DFT results

GGA-PBEsol predicts that fcc gold has a mean atomic volume of 17.0 Å³ per atom. Measurements on it find a volume of 16.88 Å³/atom (293 K, diffraction).
HSE06@PBE predicts that cesium tin tribromide in Pm3̄m, No. 221 (using the CsSnI₃ cell parameters) has a theoretical minimum direct energy gap of 1.787 eV.
PBE+D3(BJ) gives Ga₈Se₇S in P3m1, No. 156 (at p = 1 GPa) a CBM effective mass of 0.12 m0.
GGA-PBEsol gives O3-type NaCrS2 in R-3m (-2% biaxial strain in the (0001) plane) a unit cell dimension a of 3.466 Å, a lattice parameter c of 19.54 Å, a ρ of 3.409 g/cc, a mean distance to the closest neighbouring atom of 2.487 Å, a distance from chromium to the closest atom in its first coordination shell of 2.381 Å and a maximum distance from Cr to its first-shell neighbors of 2.381 Å. When unstrained NaCrS2 (caswellsilverite, R-3m) is measured, a = 3.55, c = 19.5 Å and the density is 3.3 g/cm³ (calculated from cell, X-ray).
PBE+D3(BJ) gives MoReS2Se2 in Pm a mean atomic volume of 18.5 Å³ per atom.
GGA-PBE predicts that SiGe in P-6m2 has a mean atomic volume of 22.0 Å³ per atom.
GLLB-SC predicts that GeSiN₂O in Cc, No. 9 has a theoretical minimum direct energy gap of 5.957 eV.
r²SCAN gives HfCoNiSi₂ in Cmme, No. 67 (remark: doubtful: it includes the strain energy of another functional's geometry) an enthalpy of formation of -0.72 eV per atom.
GFN1-xTB (tight binding) gives InGaAl₂P₄ in Pm, No. 6 (uniaxial [010] strain of +1.5%, laterally clamped) an energy relative to the unstrained structure of 1.868 meV atom⁻¹ and a uniaxial stress (tension positive) of 1.727 GPa.
PBE0 gives Mg₃ZnSi₄P₈ in P1, No. 1 a theoretical minimum direct energy gap of 3.115 eV.
SevenNet-l3i5 (machine-learned potential) gives Ruddlesden–Popper Li₂SrTa₂O₇ in I4/mmm, No. 139 a mean atomic volume of 12.3 Å³ per atom. As measured, it has a volume of 11.83 Å³/atom (diffraction).
GGA-PBEsol gives ScInSi₂O₇ in C2, No. 5 a mean atomic volume of 11.7 Å³ per atom.